How well do first-principles methods describe orthorhombic Ag2CrO4?

### Volume
| source | value | notes |
|---|---|---|
| r2SCAN+D4 | 13.46 Å³/atom | calculated |
| PBE | 14.54 Å³/atom | calculated |
| r2SCAN+rVV10 | 13.38 Å³/atom | calculated |
| LAK | 14.43 Å³/atom | calculated |
| vdW-DF-cx | 13.47 Å³/atom | calculated |
| rVV10 | 14.1 Å³/atom | calculated |
| r2SCAN | 13.7 Å³/atom | calculated |
| B3LYP | 15.13 Å³/atom | calculated |
| optB88-vdW | 13.94 Å³/atom | calculated |
| LDA | 12.61 Å³/atom | calculated |
| PBEsol | 13.35 Å³/atom | calculated |
| PBE0 | 14.43 Å³/atom | calculated |
| vdW-DF3-opt2 | 13.68 Å³/atom | calculated |
| r2SCANh | 13.78 Å³/atom | calculated |
| expt. | 13.99 Å³/atom | diffraction |

### Density
| source | value | notes |
|---|---|---|
| r2SCAN | 5.74 g/cm³ | calculated |
| r2SCAN+rVV10 | 5.88 g/cm³ | calculated |
| r2SCAN+U | 5.74 g/cm³ | calculated |
| HSE06 | 5.44 g/cm³ | calculated |
| expt. | 5.625 g/cm³ | orthorhombic |
| expt. | 5.6 g/cm³ | - |
| expt. | 5.62 g/cm³ | 298 K |
| expt. | 5.63 g/cm³ | 298 K |

### Bulk modulus
| source | value | notes |
|---|---|---|
| r2SCAN | 66 GPa | calculated |
| r2SCAN+rVV10 | 74 GPa | calculated |
| expt. | 52 GPa | powder, 295 K, X-ray diffraction in a diamond-anvil cell to 3.5 GPa |